DFT results

| Formula | Space group | Method | Result | lab value |
|---|---|---|---|---|
| K2NaVF6 | Fm-3m | r2SCAN+U | density 3.10 g cm⁻³; energy relative to competing phases -38 meV/atom | - |
| PtTlBi | F-43m | DFT (PBEsol) | volume per atom 24.7 Å³/atom | - |
| AlSiP3 | Pnma | r2SCAN meta-GGA | volume per atom 17.8 Å³/atom | volume 17.61 Å³/atom (diffraction) |
| HfSnO4 | Cmmm | DD-r2SCANH with spin-orbit coupling | calculated band-gap energy 5.26 eV | - |
| KB2F7 | C2/c | a learned potential, on a structure that the potential relaxed and DFT didn't | volume of the MLFF-optimized structure without DFT optimization 13.50 Å³/atom; E_f (MLIP energy and geometry, not DFT-relaxed) -3.161 eV atom⁻¹; energy relative to competing phases from a machine-learning potential, on a geometry optimized with the potential but not with DFT 21 meV/atom | - |
| W2SiP | P-6m2 | r2SCAN meta-GGA | volume per atom 14.7 Å³/atom | - |
| BaPdBi2 | Cmcm | r2SCAN+rVV10 | solar-weighted absorptance of a planar surface 46 %; localized surface plasmon resonance quality factor −ε_1/ε_2 at 633 nm 0.09; power reflection coefficient at 633 nm 51 % | - |
| NaBeH3 | R-3c | HSE06 hybrid DFT | formation energy from the elements -0.09 eV atom⁻¹ | - |
| Ta2CN2 | P-4m2 | r2SCAN meta-GGA | density 12.63 g cm⁻³; crystal binding energy relative to isolated atoms 7.23 eV atom⁻¹; electronic density of states at the Fermi level N(E_F) 0.304 per eV per atom | - |
| LaMg2In | Fm-3m | r2SCAN meta-GGA | formation energy from the elements -0.27 eV atom⁻¹ | - |
| Sn5AsSe4 | I4/m | r2SCAN meta-GGA | volume per atom 26.4 Å³/atom | - |
| Sn(SCN)2 | P-1 | r2SCAN+rVV10 | formation energy from the elements 0.12 eV atom⁻¹ | - |